{"formula": "Pt3Si", "sg": "C2/m", "xc": "LDA", "density of states within about 0.4 eV of the Fermi level [states/eV per atom]": 0.328}
{"formula": "TaTeSe3", "sg": "Ama2", "xc": "r²SCAN", "density of states within about 0.4 eV of the Fermi level [states/eV per atom]": 0.301, "energy of mixing from TaTe4 and TaSe4 in the P4/mcc structure [meV/atom]": -3.279}
{"formula": "AlIn5(100)", "sg": "Cmmm", "case": "10.1 Å film", "xc": "r²SCAN", "remark": "doubtful", "work function [eV]": 3.9}
{"formula": "NiRb2As2(100)", "sg": "Cmcm", "case": "13.5 Å film", "xc": "GGA-PBEsol", "mean distance to the nearest neighbour [Å]": 2.731, "distance between the film's outermost nuclei [Å]": 12.25, "shortest distance between two atoms [Å]": 2.313}
{"formula": "IrWHf2O8", "sg": "Cmmm", "xc": "r²SCAN+D3(BJ)-ATM", "calculated widest gap near the Fermi level [eV]": 0.251, "calculated gap between filled and empty levels [eV]": 0.251}
{"formula": "modified spinel Zn2SiO4", "case": "As_O defect (site 1 of 4), 1 in 16", "xc": "r²SCAN+rVV10", "remark": "doubtful: it includes the strain energy of another functional's geometry", "substitution energy [eV]": 7.9}
{"formula": "Zn3Au4Y", "sg": "R-3m", "xc": "GGA-PBEsol", "density of states within about 0.2 eV of the Fermi level [states/eV per atom]": 0.388, "shear modulus (Hill average) [GPa]": 30.27, "Young's modulus (Hill average) [GPa]": 83.45, "elastic constant C11 [GPa]": 190.3, "elastic constant C12 [GPa]": 99.97, "elastic constant C13 [GPa]": 90.37}
{"formula": "GaLiS2", "sg": "I-42d", "expt.": "GaLiS2 (Pna21): volume 20.01 Å³/atom (diffraction)", "xc": "r²SCAN", "volume [Å³/atom]": 20}
{"formula": "WBaN3(001)", "sg": "C2/m", "case": "12.4 Å film", "xc": "GGA-PBEsol", "ionization potential [eV]": 3.4}
{"formula": "Ni3Cu3S8", "sg": "R-3m", "case": "neutral Cu-on-Ni antisite, 28-atom cell", "xc": "LDA", "density of states within about 0.4 eV of the Fermi level [states/eV per atom]": 0.669}
{"formula": "Co2RhMo(11-20)", "sg": "P3m1", "case": "4.0 Å film", "xc": "GGA-PBEsol", "magnetic moment [μB/atom]": 0.9}
{"formula": "AlGa4N2As3(11-20)", "sg": "R3m", "case": "3.7 Å film", "xc": "BEEF-vdW", "ionization potential [eV]": 5.7}